DFT results

Crystal; Space group; System; Functional; Remark; Result; experimental value
hexagonal GdH₃O₃; -; -1% biaxial strain in the (0001) plane; MACE-MPA-0 (machine-learned potential); -; volume 9 Å³/atom; unstrained GdH3O3 (P63/m): volume 9.00 Å³/atom (diffraction)
BaSrCaMgSi₂O₈; #156; -1.5% uniaxial strain along [0001]; PBE0@PBE; -; theoretical band gap 7.3 eV; -
Zn₆GaAl₃O₁₂; #8; +2% biaxial strain in the (001) plane; SevenNet-l3i5 (machine-learned potential); -; "energy relative to the unstrained cell 5.844 meV/atom; mean in-plane stress, positive in tension 4.245 GPa"; -
TiO₂; #227; -; r2SCAN; -; "shear modulus (Hill average) 18.41 GPa; Young's modulus (Hill average) 52.01 GPa; Poisson's ratio (Hill average) 0.412; longitudinal speed of sound in a polycrystal 8.224 km/s; transverse speed of sound in a polycrystal 3.176 km/s; elastic Debye temperature 370.6 K"; "TiO2 (P42/mnm): Poisson's ratio 0.28 (296 K, purity 99.6%, sample density 4.01 g/cm3), transverse speed of sound 5.14 km/s (Voigt-Reuss-Hill average of measured elastic constants); TiO2 (phase not stated): shear modulus 112 GPa; TiO2 (rutile, P42/mnm): longitudinal speed of sound 9.15 km/s (polycrystal), Debye temperature 780.1 K (298 K, from elastic constants, Hill average of single-crystal elastic constants, ultrasonic pulse); TiO2 (tetragonal): Young's modulus 280 GPa"
HfTiO₄; #119; +2% uniaxial strain along [001]; PBEsol; -; "lowest optical phonon at the zone centre (negative if imaginary) -76.69 cm⁻¹; mean electronic relative permittivity 5.394; long-wavelength refractive index (mean over directions) 2.322; birefringence (extraordinary less ordinary index) -0.141"; HfTiO4 (orthorhombic, Pbcn): refractive index 2.08 (film, at 550 nm, as deposited, XPS Hf:Ti 0.48:0.52)
Ag3NbSe4; P-43m; -; PBE; -; formation energy -0.5 eV/atom; -
Cu₂ZnSnS₄; #82; -; r2SCAN; -; volume 20 Å³/atom; volume 20.02 Å³/atom (293 K, diffraction)
Li2Zn2AlSb; R3m; +2% uniaxial strain along [0001]; LDA; -; mean transverse strain -0.446 %; -
GaN; #166; -; HSE06@PBE; -; theoretical smallest direct gap 1.909 eV; GaN (2H, P63mc): band gap 3.4 eV
BaSrZr₂O₆; #123; at 4.5 GPa; optB88-vdW; doubtful; hole mass (harmonic mean over directions) 1.271 m_e; -
Sc₄GeO₈; #12; -; MACE-MPA-0 (machine-learned potential); -; formation energy -3.2 eV/atom; -
EuTiO₃; #221; +1% biaxial strain in the (001) plane; PBEsol; -; "density 6.953 g/cm³; mean distance to the nearest neighbour 2.105 Å; shortest distance from Eu to its first shell of neighbours 2.749 Å; longest distance from Eu to its first shell of neighbours 2.770 Å; strain normal to the (001) plane -0.576 %"; unstrained EuTiO3 (perovskite type, Pm-3m): density 6.952 g/cm³ (X-ray cell volume)
TaNbN₂; #123; -; PET-MAD-S 1.6 (machine-learned potential); -; "shear modulus (Hill average) 74.41 GPa; Young's modulus (Hill average) 204.4 GPa; elastic constant C11 373.0 GPa; elastic constant C12 320.9 GPa; elastic constant C13 110.6 GPa; elastic constant C33 588.7 GPa"; -
Li₃AlN₂; #141; -; HSE06@PBE; -; theoretical band gap 1.4 eV; Li3AlN2 (Ia-3): band gap 4.4 eV (direct)
ErS; #216; -1.5% biaxial strain in the (001) plane; PBE; -; theoretical band gap 0.0 eV; -
ScN; #194; +0.75% biaxial strain in the (0001) plane; GLLB-SC; -; hole mass (harmonic mean over directions) 0.390 m_e; -
NbSe₂; -; two-dimensional structure, +1.2% biaxial strain in its plane; SCAN; -; work function 5.7 eV; -
In₃BN₄; #156; -; PBE; -; volume 14 Å³/atom; -
In2TeSe; R3m; -; PET-OMAD-S+D3(BJ) (machine-learned potential); -; volume 30 Å³/atom; -
KTaSe3; Pm-3m; -; HSE06; -; theoretical band gap 0.0 eV; -
Mg₂Zn₂S₃Se; #1; Cm order with 50% unlike pairs; r2SCAN; -; energy relative to the Cm order with 58% unlike pairs -1.341 meV/atom; -
BaSrZrSnO6; P4/mmm; -; MACE-MPA-0 (machine-learned potential); -; formation energy -2.9 eV/atom; -
Fe2CoPd; P-6m2; -; SevenNet-0 (machine-learned potential); -; bulk modulus 183 GPa; -
GaAsP₂Se₆; #4; -1% biaxial strain in the (100) plane; PET-OMat-S (machine-learned potential); -; volume 27 Å³/atom; -